DFT results

We ran PBE on an Al-for-Si substitution (AlSi) in GeN2OSi [Cm, no. 8] (doped with 25% aluminum) and found that its net μ_spin per cell is 0.990 μB and its largest single-site spin moment (m_max) is 0.270 μB.
When CdMg3O4 [C2/m, no. 12] is calculated with PBE, the atomic volume is 11 Å^3/atom.
When a NiPdSi(10-10) slab [P-62m, no. 189] (10.6 Å thick) is calculated with r2SCAN (remark: doubtful: it includes the strain energy of another functional's geometry), the surface formation energy is 1.9 J m⁻².
We ran LDA on MnBi [P63/mmc] and found that its N(E) within ~0.2 eV of EF is 0.574 states/eV per atom, its spin polarization near EF is -3.04 % and its largest single-site spin moment (m_max) is 3.424 μB. When it is measured, the ordered moment is 4 μB (low-temperature phase, NiAs type, for Mn, 10 K, neutron diffraction).
When a L12 Ag3Mg(111) slab [Pm-3m, no. 221] (9.4 Å thick) is calculated with r2SCAN (remark: doubtful), the N(E) within ~0.2 eV of EF is 0.343 states/eV per atom.
We ran LDA on an I-for-Se substitution (ISe) (next to 3 W) in S2Se2TaW [P3m1, no. 156] (substituted fraction x = 1/8) (remark: doubtful: it includes the strain energy of another functional's geometry) and found that its substitutional energy is 1.0 eV.
When a (100) film of AlGeMn (~8 Å thick) is calculated with RPBE, the N(E) within ~0.2 eV of EF is 0.523 states/eV per atom, the spin polarization near EF is -8.31 % and the largest single-site spin moment (m_max) is 3.077 μB.
We ran PBEsol on a neutral Cu-on-Y antisite (CuY) in AuCuSb4Y2 [P-4m2, no. 115] (supercell of 32 atoms) and found that its mean radial shift ⟨Δr⟩ of the defect's first neighbours (negative if inward) is -0.006 Å and its maximum host-atom displacement Δr_max is 0.232 Å.
We ran EAM (force field) on an AgAu6(001) slab [C2/m, no. 12] (6.4 Å thick) and found that its surface formation energy is 1.3 J m⁻².
When a neutral Al vacancy (site 2 of 3) in GaAl3O6 [R3] (40-atom cell) is calculated with PBEsol, the calculated maximum bandgap in the neighbourhood of the Fermi energy is 4.436 eV and the calculated energy gap between occupied and unoccupied states is 0.000 eV. When GaAl3O6 (alloy, R-3c) is measured, the band gap is 7.88 eV (film, XPS energy-loss onset).
When MoNTi [P3m1, no. 156] is calculated with LDA, the N(E) within ~0.4 eV of EF is 0.464 states/eV per atom.
When an Al4CuIr(100) slab [I422, no. 97] (12.1 Å thick) is calculated with PBE, the avg. NN distance rNN is 2.509 Å, the film thickness measured between the outermost atomic centers is 10.89 Å and the smallest interatomic separation is 2.449 Å.
When a PbPd2Y2(100) slab [P4/mbm, no. 127] (7.7 Å thick) is calculated with PBEsol, the work function is 3.3 eV.
When As substituting for Te (next to 3 Sb) in a sheet of BiSbSTe2 (25% As) is calculated with PBEsol (remark: doubtful: the k-mesh, or the interpolation on it, may be too coarse), the work function is 5.1 eV.
When HfO4Ti [C2, no. 5] is calculated with CHGNet 0.3.0 (machine-learned potential), the atomic volume is 13 Å^3/atom.
We ran MACE-MPA-0 (machine-learned potential) on a monoclinic Ba2BiO6Ta(010) slab (6.1 Å thick) and found that its surface formation energy is 0.5 J m⁻².
When a GaPt(001) slab [P213, no. 198] (9.9 Å thick) is calculated with r2SCAN, the work function is 4.6 eV.
When BaClF2IPb [Pm, no. 6] is calculated with PBEsol, the conduction-band effective mass is 0.81 m0.
When a F3LiNa2(10-10) slab [P-3m1, no. 164] (8.2 Å thick) is calculated with HSE06@PBE, the calculated VBM–CBM gap is 7.3 eV.
We ran PBEsol on the (010) surface of Ta2O5 [Cmmm] (13.0 Å film) and found that its ionisation energy is 5.6 eV.
When a Sb4Se3Te3(010) slab [C2/m, no. 12] (4.2 Å thick) is calculated with rSCAN, the calculated minimum vertical band gap is 1.646 eV.
We ran LDA on Co3RuSi8 [Pm-3m, no. 221] and found that its formation enthalpy is -0.5 eV atom⁻¹.
When a Si-for-As substitution (SiAs) (site 3 of 3) in AsIn2P [P3m1, no. 156] (doped with 8.33% silicon) is calculated with r2SCAN (remark: doubtful: the moment doesn't fit the electron count, so bands are partly filled on this k-mesh), the calculated maximum bandgap in the neighbourhood of the Fermi energy is 0.217 eV and the calculated energy gap between occupied and unoccupied states is 0.000 eV.
We ran PBEsol on a neutral Sb-on-As antisite (SbAs) (site 2 of 4) in As4Ga5Sb [Cm, no. 8] (supercell of 30 atoms) and found that its mean radial shift ⟨Δr⟩ of the defect's first neighbours (negative if inward) is 0.125 Å and its maximum host-atom displacement Δr_max is 0.139 Å.